Within HSEsol, a freestanding sheet of SSeSn is found to have a computed bandgap energy of 0.76 eV. Within DFT (LDA), orthorhombic MnS4V (Cmmm) is found to have an E_form of -0.75 eV per atom. Within DFT (PBEsol), orthorhombic AsBr4Cs (Cmmm) (remark: doubtful) is found to have an effective mass of electrons of 0.58 m0. monoclinic PbSnZn2 (Pm) was studied in DFT (PBE), where its shortest Sn–neighbor distance in the first coordination shell equals 2.984 Å and its distance from tin to the furthest atom in its first coordination sphere equals 3.133 Å. Within hybrid DFT (HSE06), tetragonal lanthanum copper oxyselenide (P4/nmm) is found to have a computed Eg^dir of 2.701 eV. Measurements on it find a band gap of 2.8 eV (powder, diffuse reflectance absorption edge). cubic AgAlGe (F-43m) was studied in DFT (PBEsol), where its lowest Γ-point phonon frequency excluding acoustic modes (imaginary reported as negative) equals 114.8 cm^-1. Within DFT (PBEsol), a freestanding sheet of Hf2S2Se4Zr (-1% biaxial strain in its plane) is found to have an electron affinity of 5.24 eV. Within DFT (PBEsol), tetragonal barium titanate (+0.5% uniaxial strain along [001]) (remark: without LO-TO splitting) is found to have a top zone-centre optical mode of 529 cm^-1. In the lab, unstrained BaTiO3 (P4mm) shows a highest zone-centre phonon of 519 cm⁻¹ (polycrystal, Raman). α-selenium monobromide (at 4 GPa) was studied in HSE06@PBE, where its computed bandgap energy equals 1.36 eV. Within optB88-vdW, a freestanding sheet of ReS4V (+4.5% uniaxial strain along a shortest lattice vector, other dimensions held) is found to have an elastic strain energy of 22.04 meV/atom and a σ2D (uniaxial, tensile positive) of 5.222 N/m. Within MACE-MPA-0 (machine-learned potential), hexagonal MoN2Nb (P-6m2) is found to have a volume per atom of 10.6 Å³/atom. YCo5 (P6/mmm) (-0.75% uniaxial strain along [0001]) was studied in SevenNet-0 (machine-learned potential), where its elastic strain energy equals 0.416 meV/atom and its uniaxial tensile stress (negative in compression) equals -1.283 GPa.